How well do first-principles methods describe Lu2CuB4O10 (P21/c)?

### Volume
| source | value | notes |
|---|---|---|
| r2SCAN+U | 8.83 Å³/atom | calculated |
| DFT (r2SCAN) | 8.83 Å³/atom | calculated |
| lab | 8.85 Å³/atom | diffraction |